Calculated properties

CsNa<sub>2</sub>O<sub>4</sub>Sb (No. 121) by r²SCAN with spin–orbit coupling → bandgap (r2SCAN, SOC included) 3.13 eV
GaHSnSr (No. 156) by r²SCAN with spin–orbit coupling → bandgap (r2SCAN, SOC included) 0.61 eV
4H-S<sub>2</sub>Sn by r²SCAN with spin–orbit coupling → bandgap (r2SCAN, SOC included) 1.59 eV; vs measured: band gap 2.22 eV (4-layer polytype, optical absorption)
H<sub>5</sub>Na<sub>2</sub>Rh (No. 62) by r²SCAN with spin–orbit coupling → bandgap (r2SCAN, SOC included) 2.79 eV
LiTaO3 (C2/m) by r²SCAN with spin–orbit coupling → bandgap (r2SCAN, SOC included) 4.10 eV; vs measured: LiTaO3 (R3c): band gap 4.7 eV
Rb3Ag3MgBr8 (R-3m) by r²SCAN with spin–orbit coupling → bandgap (r2SCAN, SOC included) 2.95 eV
C<sub>10</sub>H<sub>10</sub>Br<sub>4</sub> (No. 14) by r²SCAN with spin–orbit coupling → bandgap (r2SCAN, SOC included) 3.06 eV
AgBaFTe (No. 129) by r²SCAN with spin–orbit coupling → bandgap (r2SCAN, SOC included) 1.93 eV
CsPbI2Br (I4/mcm) by r²SCAN with spin–orbit coupling → bandgap (r2SCAN, SOC included) 0.72 eV
AcIO (No. 129) by r²SCAN with spin–orbit coupling → bandgap (r2SCAN, SOC included) 3.94 eV
KLaP<sub>2</sub>S<sub>6</sub> (No. 14) by r²SCAN with spin–orbit coupling → bandgap (r2SCAN, SOC included) 3.14 eV
Ba<sub>2</sub>Na<sub>3</sub>PaS<sub>6</sub> (No. 12) by r²SCAN with spin–orbit coupling → bandgap (r2SCAN, SOC included) 2.13 eV
Ba<sub>2</sub>HfS<sub>6</sub>Ti (No. 166) by r²SCAN with spin–orbit coupling → bandgap (r2SCAN, SOC included) 0.21 eV
CuNa<sub>2</sub>NbS<sub>4</sub> (No. 111) by r²SCAN with spin–orbit coupling → bandgap (r2SCAN, SOC included) 2.18 eV
AcO<sub>7</sub>Ta<sub>2</sub>Tl (No. 123) by r²SCAN with spin–orbit coupling → bandgap (r2SCAN, SOC included) 2.77 eV
Mg<sub>2</sub>P<sub>2</sub>Se<sub>6</sub> (No. 12) by r²SCAN with spin–orbit coupling → bandgap (r2SCAN, SOC included) 2.33 eV